First-principles data

Calculations on the (110) face of VIr2Zn (P4/mmm) (9.9 Å thick) with HSE06 hybrid DFT yield an electronic density of states near the Fermi level (within about 0.2 eV) of 0.483 states/eV per atom.
With GGA-PBEsol, we obtain for Zn substituting for Ge in Cu2GeTe3 (Cm) (1 in 5) an electronic density of states near the Fermi level (within about 0.4 eV) of 0.292 states/eV per atom.
With r2SCAN meta-GGA, we obtain for Ta2WGe6 (C222) an E_form of -0.06 eV atom⁻¹.
Calculations on a neutral Se vacancy (V_Se) in Cd3Zn3S4Se2 (P-4m2) (24-atom host supercell) with HSEsol yield a calculated largest energy gap near the Fermi level of 1.835 eV and a calculated HOMO-LUMO gap of 1.835 eV.
Calculations on the (11-20) face of BaZnGa (P63/mmc) (4.4 Å thick) with GGA-PBEsol yield a calculated bandgap of 0.00 eV.
With HSE06 hybrid DFT, we obtain for the (010) face of MgZn2S3 (Imm2) (5.8 Å thick) an ionization energy of 7.06 eV.
With GGA-PBEsol, we obtain for a Li-for-Ga substitution (Li_Ga) in Mo2GaC MAX phase (1 of 8 replaced) an electronic density of states near the Fermi level (within about 0.4 eV) of 0.547 states/eV per atom.
With GGA-PBEsol, we obtain for Ni substituting for Co in D019 WCo3 (P63/mmc) (1 in 18) a cell parameter a of 5.050 Å, a cell parameter along the c axis of 4.046 Å, a mean dopant-site bond length (CN = 12) of 2.512 Å and an atomic volume change ΔΩ/Ω0 of 0.129 %.
With PET-OMat-S (machine-learned potential), we obtain for WPt5 (Cmmm) a bulk modulus B of 250 GPa.
Calculations on LuB2C (Pbam) with HSE06 hybrid DFT yield an electronic density of states near the Fermi level (within about 0.4 eV) of 0.145 states/eV per atom.
With r2SCAN+D3(BJ), we obtain for a neutral W vacancy (4-fold site) in W2V2S5Te3 (Pm) (24-atom cell) an avg. 1NN radial relaxation around the defect (+ outward, − inward) of -0.146 Å and a displacement d_max of the most displaced host atom of 0.453 Å.
With HSE06 hybrid DFT, we obtain for a thin film exposing the (100) face of NbMo2Al8 (roughly 14 angstroms thick, using the ordered phase's crystallographic axes, outermost aluminum atoms replaced by cobalt) an electronic density of states near the Fermi level (within about 0.2 eV) of 0.269 states/eV per atom, a spin polarization around the Fermi energy of 35.82 % and a largest single-site spin moment (m_max) of 1.750 μB.
With r2SCAN meta-GGA, we obtain for In2Ga3As3Sb2 (Imm2) a V/N of 27.4 Å³/atom.
Calculations on the (010) face of Li2ZrO3 (Cmmm) (19.0 Å thick) with vdW-DF-cx yield an electron affinity χ of 2.41 eV.
With HSE12s, we obtain for the (100) surface of Li3ClI2 (Imm2) (8.6 Å film) a calculated bandgap of 5.50 eV.
Calculations on Li3PSe4 (I-42m) with PBEsol+D3(BJ) (remark: doubtful: it relaxed to a cell whose proportions differ from the given one's by over 8%) yield an E_form of -0.71 eV atom⁻¹.
Calculations on a neutral Ge-on-Cr antisite in CrNiGe (Cmcm) (24-atom cell, from the pure elements) with DFT-LDA (remark: doubtful: it includes the strain energy of another functional's geometry) yield an energy of formation of 1.07 eV.
Calculations on CuGaO2 (Pna21) with HSE06 hybrid DFT yield a calculated largest energy gap near the Fermi level of 1.118 eV and a calculated HOMO-LUMO gap of 1.118 eV. Experimentally, it has a band gap of 1.47 eV (powder, diffuse reflectance absorption edge).
Calculations on Sc8As3Te4S (R-3m) with GGA-PBEsol yield an electronic density of states near the Fermi level (within about 0.4 eV) of 0.459 states/eV per atom.
With N12-SX, we obtain for the (010) face of Sr2ZnNAs (P21/m) (4.0 Å thick) an ionization energy of 3.14 eV.
Calculations on the (100) face of Au3In5Sn (Imm2) (9.2 Å thick) with vdW-DF3-opt1 (remark: doubtful: it includes the strain energy of another functional's geometry) yield a surface formation energy of 0.73 J/m^2.
Calculations on Ni6ZnCdO14 (R3) with GGA-PBEsol yield a V/N of 10.7 Å³/atom.
Calculations on neutral C in an interstitial position (C_i) in TiNi2Si2 (I4/mmm) (supercell size: 25 atoms, reference: pure elements) with r2SCAN meta-GGA yield an energy of formation of 1.92 eV.
Calculations on Fe substituting for In (next to 2 P and 2 Sb) in In4P3Sb (Pmm2) (1 in 16) with GGA-PBEsol (remark: doubtful: the moment doesn't fit the electron count, so bands are partly filled on this k-mesh) yield a calculated HOMO-LUMO gap of 0.000 eV.
With HSE06 hybrid DFT, we obtain for TaW4Mo (P21/m) an electronic density of states near the Fermi level (within about 0.4 eV) of 0.314 states/eV per atom.
Calculations on Ag2InGa2Sn3 (C222) with GGA-PBEsol (remark: doubtful: the cell and its end members may not have kept one structure) yield an energy relative to the composition-weighted average of Ag2In3Sn3 and Ag2Ga3Sn3 in their C222 forms of -2.957 meV per atom.
With HSE06 hybrid DFT, we obtain for the (10-10) surface of Zr3FeAl3Si2 (P-62m) (22.8 Å film) a vacuum work function of 3.59 eV.
With r2SCAN+SOC, we obtain for TaPd12Sn3 (P4/mmm) an electronic density of states near the Fermi level (within about 0.4 eV) of 0.284 states/eV per atom.
With DFT-LDA, we obtain for the (0001) face of RbMo3Se3 (P63/m) (11.2 Å thick) a vacuum work function of 4.58 eV.
Calculations on reidite (ZrSiO4) (I41/a) with MS0 yield a calculated largest energy gap near the Fermi level of 4.801 eV and a calculated HOMO-LUMO gap of 4.801 eV. In experiments on ZrSiO4 (phase not stated), the band gap is 6.5 eV (approximate).
With DFT-LDA, we obtain for Ga substituting for Zn (site 1 of 2) in Sn3ZnO4 (Amm2) (1 in 4) a calculated HOMO-LUMO gap of 0.000 eV.
With PBEsol+SOC, we obtain for KTbS2 (R-3m) a largest single-site spin moment (m_max) of 5.712 μB and a largest absolute orbital contribution to an atom's magnetic moment of 1.281 μB.